DFT results

compound  space group  system  method  remark  V/N [A^3/atom]  expt.
Ti$_{3}$TaCo$_{4}$Al$_{4}$  Pmm2, no. 25  under biaxial strain of +1% in the (001) plane  r²SCAN  -  13.7  -
Ca3LaRh4Sn8  Cm  at 2 GPa  HSE06  -  21.8  -
C$_{18}$H$_{14}$N$_{2}$S$_{4}$  P2$_{1}$/c, no. 14  -  r2SCAN+D3(BJ)  -  11.0  volume = 11.28 Å³/atom (295 K, diffraction)
Fe4CoAl2  R-3m  -  r²SCAN  doubtful  11.9  -
NaLiSn$_{4}$Cl$_{10}$  I422, no. 97  at p = 2 GPa  r²SCAN  -  24.0  -
ZnGaAlS$_{4}$  I$\bar{4}$, no. 82  under biaxial strain of -2.4% in the (001) plane  PBEsol  -  19.8  -
chalcopyrite CuBSe2  I-42d  -4.5% biaxial strain in the (001) plane  HSE06  -  16.2  -
C$_{6}$H$_{8}$B$_{2}$O$_{4}$  P$\bar{1}$, no. 2  under biaxial strain of +2.4% in the (010) plane  PET-MAD-S 1.6+D3(BJ) (machine-learned potential)  -  9.0  unstrained C6H8B2O4 (P-1): volume = 9.30 Å³/atom (293 K, diffraction)
Tl$_{2}$SnI$_{6}$  Fm$\bar{3}$m, no. 225  -  PBEsol  -  38.3  -
CrRhNi$_{2}$  F222, no. 22  under biaxial strain of +1.2% in the (001) plane  PBEsol  doubtful: it relaxed to a cell whose proportions differ from the given one's by over 8%  11.6  -
Mn$_{3}$FeNi$_{4}$  I4/mmm, no. 139  -  SevenNet-0 (machine-learned potential)  doubtful: it relaxed to a cell whose proportions differ from the given one's by over 8%  12.2  -
AgAlSe$_{2}$  Pna2$_{1}$, no. 33  -  HSE06  -  24.9  AgAlSe2 (I-42d): volume = 23.83 Å³/atom (diffraction)
Nb$_{2}$Fe$_{3}$Sn$_{2}$  R3m, no. 160  -  PET-OMat-S (machine-learned potential)  -  16.0  -
KCaHf$_{2}$O$_{6}$  Cmmm, no. 65  -  GAM  -  14.0  -
InGaAlTe$_{3}$  Cm, no. 8  under biaxial strain of +1.6% in the (001) plane  PET-MAD-S 1.6+D3(BJ) (machine-learned potential)  -  33.2  -
SrTlO$_{6}$I  P312, no. 149  -3% [1$\bar{1}$00] uniaxial strain  HSE06  -  15.2  -
CuScSe$_{2}$  P3m1, no. 156  -  PET-OMat-S (machine-learned potential)  -  21.3  -
rutile SnO$_{2}$  -  under biaxial strain of -1.5% in the (100) plane  r²SCAN  -  12.0  unstrained SnO2 (P42/mnm): volume = 11.91 Å³/atom (diffraction)
Mg$_{2}$TiSiN$_{4}$  Pm, no. 6  -  PBEsol  -  11.5  -
Ba$_{2}$YZrO$_{6}$  C2/m, no. 12  under biaxial strain of +2.25% in the (010) plane  r²SCAN  -  16.3  -
RuCo$_{2}$PdNi$_{4}$  P$\bar{4}$m2, no. 115  -  PBEsol  -  11.3  -
Zr$_{2}$NiAs$_{2}$  P6$_{3}$/mmc, no. 194  -  HSE06  -  17.3  -
UV2  Fd-3m  +4.5% uniaxial strain along [001]  HISS  -  15.9  -
Y4Sc3  I4/mmm  -  LDA  -  26.3  -